Ca2Ge3O8 [R-3m] was studied in DFT-r2SCAN, where its atomic volume equals 11.7 A^3/atom. NbVP4 [Cm] was studied in DFT-r2SCAN, where its atomic volume equals 14.9 A^3/atom. ordered W0.5Mo0.5SiP3 [P-3m1] was studied in rev-vdW-DF2, where its atomic volume equals 17.9 A^3/atom. CsHgScTe3 [Cmcm] was studied in DFT-r2SCAN, where its atomic volume equals 36.0 A^3/atom. Within DFT-r2SCAN, LaMgZnNbN4 [Cc] is found to have an atomic volume of 14.5 A^3/atom. Within DFT-HSE06, Na3La(BO3)2 [P21/c] is found to have an atomic volume of 12.9 A^3/atom. Experiment gives CaO (Fm-3m) a volume of 13.95 Å³/atom (298 K, diffraction). Within DFT-HSE06, calcium oxide (CaO) [P63/mmc] is found to have an atomic volume of 13.9 A^3/atom. Within DFT-r2SCAN, calcium vanadium oxide (CaVO2) [R-3m] is found to have an atomic volume of 11.5 A^3/atom. RbAg2Au3 intermetallic [Cmmm] was studied in DFT-r2SCAN, where its atomic volume equals 22.3 A^3/atom. Within DFT-PBEsol, barium nitride (BaN4) [I4/mmm] is found to have an atomic volume of 17.6 A^3/atom. Within DFT-r2SCAN, ThZnSbN [P4/nmm] is found to have an atomic volume of 21.2 A^3/atom. Within DFT-r2SCAN, La3Os [R-3c] is found to have an atomic volume of 35.5 A^3/atom. Within r2SCAN+rVV10, NaBiGeS4 [P4/nnc] is found to have an atomic volume of 25.9 A^3/atom. Within DFT-HSE06, potassium zinc tin phosphide (K2Zn3SnP4) [Cm] is found to have an atomic volume of 23.3 A^3/atom. Within r2SCAN+U, iron platinum oxide (FePt3O6) [Cmmm] is found to have an atomic volume of 11.3 A^3/atom. Y3N2F2 [R-3m] was studied in r2SCAN+D4, where its atomic volume equals 14.1 A^3/atom. L21 Co2TaAl was studied in DFT-r2SCAN, where its atomic volume equals 13.0 A^3/atom. Within DFT-r2SCAN, niobium technetium silicide (Nb3TcSi8) [C222] is found to have an atomic volume of 14.2 A^3/atom. Within DFT-r2SCAN, Ir2O3 [R-3c] is found to have an atomic volume of 11.0 A^3/atom. thulium tantalum boride (TmTa5B12) [R-3m] was studied in DFT-r2SCAN, where its atomic volume equals 9.4 A^3/atom. Within r2SCAN+rVV10, CsIn2SbAs [Pmmn] is found to have an atomic volume of 33.8 A^3/atom. RbBaYWO6 [F-43m] was studied in DFT-r2SCAN, where its atomic volume equals 14.7 A^3/atom. YCu2Zn [P63/mmc] was studied in DFT-r2SCAN, where its atomic volume equals 17.0 A^3/atom. Sr14Ge11N6 [Pmmn] was studied in r2SCAN+rVV10, where its atomic volume equals 24.2 A^3/atom. Mg2SbN3 [Imm2] was studied in DFT-r2SCAN, where its atomic volume equals 13.5 A^3/atom. Within DFT-r2SCAN, CoGe [Pnma] (no spin) is found to have an atomic volume of 12.8 A^3/atom. Within DFT-r2SCAN, TmZr3 intermetallic [Pm-3m] is found to have an atomic volume of 24.6 A^3/atom. Within r2SCANh, ordered ZnI1.5Cl1.5 [C2] is found to have an atomic volume of 34.7 A^3/atom. Sc4MgPdAu9 [I4] was studied in DFT-r2SCAN, where its atomic volume equals 18.1 A^3/atom. Within DFT-HSE06, hafnium oxysulfide (HfOS) [P4/nmm] is found to have an atomic volume of 13.4 A^3/atom. Within DFT-r2SCAN, Li3Rh2 intermetallic [P63/mmc] is found to have an atomic volume of 13.9 A^3/atom. Cd3PI2 [P-3m1] was studied in r2SCAN+rVV10, where its atomic volume equals 33.4 A^3/atom.